First-principles data

Formula, Space group, Functional, Remark, Result, lab value
orthorhombic Sr4Ir2Pt2C3N, Fmmm, PBEsol, doubtful: the cell and its end members may not have kept one structure, ΔE_mix vs. Pmmm Sr2IrPtN2 and Pmmm Sr2IrPtC2 -34.10 meV atom⁻¹, -
GaAl2BN4, I-42m, PBEsol, -, mh* (harmonic average over directions) 0.647 m_e; modulus of rigidity (Hill average) 147.2 GPa; E_VRH 364.3 GPa; elastic modulus C11 355.6 GPa; elastic modulus C12 167.0 GPa, -
tetragonal Ta2VNi, P4/mmm, r²SCAN, without LO-TO splitting, highest optical phonon frequency at Γ 274 1/cm, -
rhombohedral TiTe2, R3m, r2SCAN+D3(BJ), -, calculated electronic band gap 0.0 eV, "TiTe2 (P-3m1): band gap = 0 eV (metallic, no gap)"
orthorhombic Sr2AuGe, Amm2, PBEsol, -, bulk modulus K 41 GPa, -
tetragonal Mg3Zn2Te5, I-4m2, PET-MAD-S 1.6 (machine-learned potential), -, frequency of the lowest Γ-point optical mode (negative values denote imaginary frequencies) 34.68 1/cm, -
orthorhombic perovskite YScO3, -, SevenNet-l3i5 (machine-learned potential), -, ΔEf -3.5 eV/atom, -
monoclinic ZrSn2S2Se4, C2/m, r2SCAN+D3(BJ), without LO-TO splitting, highest optical phonon frequency at Γ 308 1/cm, -